Simulation summary

crystal & symmetry & system & method & remark & highest Γ-point phonon frequency [cm^-1] & experiment \\
\hline
L12 Ni$_3$Mn & - & uniaxially strained by +2% along [110] & MEAM (force field) & without LO-TO splitting & 318 & - \\
Pt$_8$Sc & No. 139 & - & r²SCAN & without LO-TO splitting & 258 & - \\
CdSiPBi & No. 24 & - & BEEF-vdW & without LO-TO splitting & 393 & - \\
AlTlCaS$_4$ & No. 63 & - & PET-MAD-S 1.6 (machine-learned potential) & without LO-TO splitting & 470 & - \\
KInTe2 & I-4m2 & - & r²SCAN & without LO-TO splitting & 188 & - \\
Ba2LiAuAs2 & P-6m2 & +2% biaxial strain in the (10-10) plane, other dimensions held & PBEsol & without LO-TO splitting & 341 & - \\
HgCu$_2$GeS$_2$Te$_2$ & No. 5 & -1% equibiaxial strain in (010) & PBEsol & without LO-TO splitting & 337 & - \\
SnPd$_3$Mg$_2$ & No. 164 & - & PBEsol & without LO-TO splitting & 270 & - \\
wurtzite AlAs & P63mc & at 4 GPa & r²SCAN & without LO-TO splitting & 387 & AlAs (zinc blende, F-43m) at ambient pressure: highest zone-centre phonon = 363 cm⁻¹ (Raman) \\
titanium monoxide (TiO) & No. 189 & +3% equibiaxial strain in (0001) & PBEsol & without LO-TO splitting & 540 & - \\
Nb$_2$Hf$_2$CN$_3$ & No. 47 & - & PBEsol & without LO-TO splitting & 674 & - \\
AlGaS$_2$Se & No. 8 & -0.5% equibiaxial strain in (100) & PET-OMAD-S (machine-learned potential) & without LO-TO splitting & 484 & - \\